DFT results

- BiBr2I in P63/mmc: r2SCAN+rVV10 (remark: doubtful: it includes the strain energy of another functional's geometry) formation energy -0.38 eV per atom
- tetragonal Ca2BaNP in P4/mmm, at 1.5 GPa: OFR2 volume 23.4 Å³ per atom
- orthorhombic Ga2InZnBa in Imm2: PET-OMAD-S (machine-learned potential) bulk modulus 47 GPa
- rhombohedral Rh3PO7 in R3m: SevenNet-0 (machine-learned potential) shear modulus (Hill average) 27.65 GPa, Young's modulus (Hill average) 78.30 GPa, elastic constant C11 165.0 GPa, elastic constant C12 128.0 GPa, elastic constant C13 156.4 GPa, elastic constant C33 269.2 GPa
- monoclinic C4Br2F6Te in C2/c: rVV10 lowest optical phonon at the zone centre (negative if imaginary) 23.01 cm⁻¹
- 8H-zinc(II) sulfide in P6_3mc, +1.2% biaxial strain in the (11-20) plane: N12 mean electron effective mass 0.20 electron masses [expt.: unstrained ZnS (phase not stated): electron mass = 0.28 m_e (at Γ)]
- Sn7Si2C in R3m: GGA-PBEsol formation energy 0.54 eV per atom
- tetragonal NiPtCo2 in P4/mmm: PBEsol+DMFT largest lasting moment of a d shell in the paramagnet 1.197 μB, largest instantaneous moment of a d shell 1.749 μB, mass enhancement of the quasiparticles 2.885
- cubic PtHfSr2O6 in Fm-3m: WC (remark: doubtful) hole mass (harmonic mean over directions) 1.605 m_e
- tetragonal SnCs2ClBr5 in I4mm: PET-OMat-S (machine-learned potential) bulk modulus 8 GPa
- tetragonal AuNiCr2 in P4/mmm: HSE density of states within about 0.4 eV of the Fermi level 0.377 states/eV per atom, spin polarisation near the Fermi level -10.24 %, largest spin moment on one atom 3.900 μB
- 1T-VTe2 in P-3m1, +3% biaxial strain in the (0001) plane: r2SCAN+rVV10 volume 26.5 Å³ per atom [expt.: unstrained VTe2 (C2/m): volume = 24.47 Å³/atom (diffraction)]